Calculated properties

Compound	Space group	measured	Functional	Remark	Result
KSnAs	P63mc, No. 186	band gap 0.65 eV (powder, diffuse reflectance)	optB86b-vdW	-	computed band gap 0.4 eV
RhPS	Pca21, No. 29	-	r2SCAN+rVV10	-	energy released on O2 uptake 4.93 eV per molecule; first-step O2 uptake by mass 20.1 %
Ag2HgSnS4	Pc, No. 7	-	r2SCAN+rVV10	-	formation energy -0.3 eV atom⁻¹
ZrCu2Be2Al	Cmmm	-	DFT (r2SCAN)	-	magnetic moment per atom 0.0 μB per atom
ThIr3B2	P6/mmm, No. 191	-	DFT (r2SCAN)	-	D_calc 16.49 g cm⁻³; energy relative to competing phases 15 meV/atom; E_coh per atom 7.36 eV atom⁻¹; total density of states (TDOS) at EF 0.30 per eV per atom
NaAcTc2O6	R32, No. 155	-	r2SCAN+rVV10	-	cell volume per atom 12 Å³ per atom
Mg2Cd2SeS3	Pmc21, No. 26	-	r2SCAN+rVV10	-	magnetic moment per atom 0.0 μB per atom
Ti2Cu3	P4/nmm	-	DFT (r2SCAN)	-	D_calc 7.02 g cm⁻³; energy relative to competing phases 2 meV/atom; E_coh per atom 4.35 eV atom⁻¹; total density of states (TDOS) at EF 0.31 per eV per atom
BaMgMn4As4	I4mm, No. 107	-	DFT (r2SCAN)	-	cell volume per atom 22 Å³ per atom
CuCoO(PO4)	Imma, No. 74	-	r2SCAN+U	-	D_calc 4.51 g cm⁻³; energy relative to competing phases 55 meV/atom; total density of states (TDOS) at EF 0.35 per eV per atom
Ba3VO3(BO3)	P21	-	r2SCAN+U	the magnetic order is undecided	magnetic moment per atom 0.2 μB per atom
LiOH	P4/nmm	density 1.45 g/cm³ (298 K), cohesive energy 1111.1 kJ/mol (standard enthalpy of atomisation at 298 K)	DFT (PBE)	-	D_calc 1.36 g cm⁻³; energy relative to competing phases -72 meV/atom; E_coh per atom 3.89 eV atom⁻¹
Mn2Zn2N	P4/mmm, No. 123	-	DFT (r2SCAN)	-	largest atomic magnetic moment 3.17 μB; magnetization 0.00 T; magnitude of the spin polarization at the Fermi level 0.0 %; min(E_non-FM) − EFM -46.6 meV per magnetic atom
PbNiPdF6	Pc	-	r2SCAN+U	-	cell volume per atom 15 Å³ per atom
Fe5Rh7	P4/mmm	-	DFT (r2SCAN)	-	D_calc 10.17 g cm⁻³; energy relative to competing phases 37 meV/atom; E_coh per atom 5.28 eV atom⁻¹; total density of states (TDOS) at EF 0.65 per eV per atom
K2CoMnS4	P2/m, No. 10	-	DFT (r2SCAN)	-	formation energy -0.9 eV atom⁻¹
KIrTlH7	Cm	-	DFT (r2SCAN)	-	formation energy -0.2 eV atom⁻¹
Sr2AlSbO6	I4/mmm, No. 139	-	DFT (r2SCAN)	-	cell volume per atom 12 Å³ per atom
KPt3RhO8	R-3m, No. 166	-	DFT (r2SCAN)	-	bulk modulus K 52 GPa
MnFe2IrO8	C2/m, No. 12	-	DFT (r2SCAN)	-	largest atomic magnetic moment 3.58 μB; magnetization 0.45 T; magnitude of the spin polarization at the Fermi level 2 %; min(E_non-FM) − EFM -6 meV per magnetic atom
MnCrF6	C2/c, No. 15	-	r2SCAN+U	the magnetic order is undecided	largest atomic magnetic moment 3.30 μB; magnetization 0.00 T; min(E_non-FM) − EFM -4 meV per magnetic atom
AgIrF8	P4212	-	DFT (PBE)	-	magnetic moment per atom 0.0 μB per atom
K2Hg3Ge2Te8	C2, No. 5	-	r2SCAN+rVV10	-	cell volume per atom 36 Å³ per atom
HfTaC2	R-3m, No. 166	-	DFT (PBEsol)	-	formation energy -0.9 eV atom⁻¹
Rb2Pd3Se4	Fmmm	-	DFT (PBE)	-	cell volume per atom 29 Å³ per atom
PtGeS	P213	-	hybrid DFT (HSE06)	-	computed band gap 1.5 eV
WB2	Pmmn	WB2 (P6/mmm): volume 8.03 Å³/atom (diffraction)	DFT (PBE)	-	cell volume per atom 10 Å³ per atom
P2O5	P321	-	r2SCAN+rVV10	-	magnetic moment per atom 0.0 μB per atom
TlSbF6	R-3m, No. 166	-	DFT (r2SCAN)	-	formation energy -2.5 eV atom⁻¹
Ti2VC3	P-3m1	-	DFT (r2SCAN)	-	magnetic moment per atom 0.0 μB per atom
RbAuTe	Pmma	-	DD-r2SCANH with spin-orbit coupling	-	smallest vertical gap relative to the band gap Eg, both from DD-r2SCANH 0.01 eV
Li2CdZnSb2	I-42d, No. 122	-	hybrid DFT (HSE06)	-	computed band gap 1.3 eV